Simulation summary

[MACE-MPA-0+D3(BJ) (machine-learned potential)] NaLiBe2P2 in P-3m1: modulus of rigidity (Hill average) = 50.23 GPa, E_VRH = 123.5 GPa, elastic stiffness coefficient c11 = 222.9 GPa, elastic stiffness coefficient c12 = 51.03 GPa, elastic stiffness coefficient c13 = 37.91 GPa, elastic stiffness coefficient c33 = 76.47 GPa
[DFT-PBEsol] Pt7MoN16 in P1, close dopant pair (remark: doubtful: the moment doesn't fit the electron count, so bands are partly filled on this k-mesh): calculated HOMO-LUMO gap = 0.000 eV
[DFT-PBEsol] BiCs2F6 in Fm-3m, (111) face, 10.7 Å thin film: surface formation energy = 0.05 J m⁻²
[DFT-PBEsol] Al3CuIr2Ru2 in R-3m, (10-10) face, 3.6 Å thin film: surface formation energy = 2.76 J m⁻²
[WC] CdZnSSe in Pmm2, B substituting for Zn (site 2 of 3), 1 in 6 (remark: doubtful: the k-mesh, or the interpolation on it, may be too coarse): calculated largest spacing between adjacent energy levels near the Fermi level = 0.771 eV; vs experiment: Cd0.5Zn0.5S0.5Se0.5 (wurtzite, P63mc): band gap 2.45 eV (film, 300 K, optical transmission)
[DFT-r2SCAN] α-Zn3P2 in P42/nmc, Ga substituting for Zn (site 2 of 3), 1 in 24: a-axis length = 8.061 angstrom, unit cell dimension c = 11.29 angstrom, average distance from the impurity site to the 4 nearest atoms = 2.429 angstrom, atomic volume change ΔΩ/Ω0 = 0.335 %
[DFT-PBEsol] D019 Ir3W: volume = 14.3 Å³ per atom; vs experiment: volume 14.35 Å³/atom (diffraction)
[DFT-r2SCAN] AlB6N4P3 in R3m, silicon replacing phosphorus (SiP) (site 2 of 3), dopant: Si, 11.1%: a-axis length = 2.941 angstrom, unit cell dimension c = 51.06 angstrom, average distance from the impurity site to the 4 nearest atoms = 1.943 angstrom, atomic volume change ΔΩ/Ω0 = 0.192 %
[DFT-HSE06] Pt8CaSrB2 in P-31m: D(E) averaged from about 0.4 eV below to about 0.4 eV above EF = 0.371 states/eV per atom
[DFT (LDA)] L12 NbRu3 in Pm-3m, W substituting for Nb, 1 in 8 (remark: doubtful: it includes the strain energy of another functional's geometry): energy of substitution = 0.22 eV
[TPSS] PbPo in Fm-3m, neutral Pb vacancy, 32-atom cell, Po-rich (remark: doubtful: it includes the strain energy of another functional's geometry): formation energy E_f = 1.35 eV
[PET-OMat-S (machine-learned potential)] Zr8C4O in P-4m2, neutral C vacancy (site 3 of 3), 26-atom cell, from the pure elements: formation energy E_f = 2.20 eV
[DFT-r2SCAN] WNb4TiC4 in P-1, neutral niobium monovacancy (VNb) (site 2 of 2), 30-atom supercell, referenced to the pure elements: formation energy E_f = 4.16 eV
[DFT-r2SCAN] Ni8ZrLaB2 in P6/mmm, zinc replacing nickel (ZnNi) (12-fold site), 1 in every 24 substituted: a-axis length = 4.939 angstrom, unit cell dimension c = 6.981 angstrom, average distance from the impurity site to the 2 nearest atoms = 2.203 angstrom, atomic volume change ΔΩ/Ω0 = 0.939 %
[MS0] NiAl5 in P-3m1, (10-10) surface, 4.9 Å film: workfunction = 4.11 eV
[DFT (LDA)] AgCuCd2Ti8 in Pmm2: D(E) averaged from about 0.4 eV below to about 0.4 eV above EF = 0.993 states/eV per atom
[DFT-HSE06] InMgCa in P31m, neutral calcium-on-magnesium antisite (CaMg), 27 atoms per supercell: D(E) averaged from about 0.4 eV below to about 0.4 eV above EF = 0.482 states/eV per atom
[DFT-PBEsol] Hf2CsBr9 in P2/c, tellurium replacing bromine (TeBr) (site 2 of 5), 1 in every 36 substituted: calculated HOMO-LUMO gap = 0.357 eV
[DD-r²SCANH] NaMoTl2F6 in Fm-3m, Pb substituting for Tl, 1 in 6 (remark: doubtful: the moment doesn't fit the electron count, so bands are partly filled on this k-mesh): calculated largest spacing between adjacent energy levels near the Fermi level = 2.825 eV, calculated HOMO-LUMO gap = 0.000 eV, net spin magnetic moment per cell = 9 μB, highest spin magnetic moment among all atomic sites = 2.025 μB
[DFT-r2SCAN] Zn2Rh4HfMg in P4/mmm, neutral rhodium-on-magnesium antisite (RhMg), 32 atoms per supercell: D(E) averaged from about 0.4 eV below to about 0.4 eV above EF = 0.479 states/eV per atom
[DFT-r2SCAN] ZrTiB in Cm: crystallographic density Dx = 5.504 g cm⁻³, average nearest-neighbor distance = 2.228 angstrom, a-axis length = 12.11 angstrom, lattice parameter b = 3.153 angstrom, unit cell dimension c = 4.820 angstrom, conventional unit cell angle β = 100.6 deg
[DFT-HSE06] GaAl2Zn3Hf in C2/m: aggregate compressional wave velocity VP = 4.898 km s⁻¹, polycrystalline shear wave velocity = 2.901 km s⁻¹, ΘD (elastic) = 363.3 K
[DFT-PBEsol] Zr6NO in R-3, arsenic replacing nitrogen (AsN), 1 in every 4 substituted: energy of substitution = 3.22 eV
[DFT (LDA)] MoVAs4 in Cm, (010) face, 4.9 Å thin film: calculated VBM–CBM gap = 0.00 eV
[DFT-r2SCAN] nickel metavanadate (NiV2O6) in C2/c, (001) face, 8.0 Å thin film: IP = 7.94 eV
[DFT-PBEsol] Sr2Zn6Ga3, (10-10) film, about 13 Å thick (on the ordered crystal's own axes), with In for the outermost Ga: D(E) averaged from about 0.2 eV below to about 0.2 eV above EF = 0.400 states/eV per atom
[DFT-r2SCAN] TlO4Br in Pnma, (001) surface, 11.4 Å film: IP = 7.84 eV
[DFT-r2SCAN] CuTiZr in I4mm, (100) face, 9.2 Å thin film: workfunction = 3.57 eV
[DFT-PBEsol] Sc3RhNi2 in P4/mmm, (110) surface, 6.6 Å film: D(E) averaged from about 0.2 eV below to about 0.2 eV above EF = 0.695 states/eV per atom
[HSEsol] Ni3BaGe2 in P63/mmc, neutral nickel monovacancy (VNi) (12-fold site), 36 atoms per supercell: D(E) averaged from about 0.4 eV below to about 0.4 eV above EF = 0.425 states/eV per atom
[r²SCAN+SOC] AlV3 in Pm-3n, germanium replacing aluminum (Ge_Al), dopant: Ge, 25%: D(E) averaged from about 0.4 eV below to about 0.4 eV above EF = 1.205 states/eV per atom, net spin magnetic moment per cell = 5.989 μB, highest spin magnetic moment among all atomic sites = 0.412 μB, largest single-atom μ_orb (magnitude) = 0.009 μB
[DFT-PBEsol] Al3PAsSb in P1, Zn substituting for Al (site 6 of 6), 1 in 24: calculated largest spacing between adjacent energy levels near the Fermi level = 0.337 eV, calculated HOMO-LUMO gap = 0.000 eV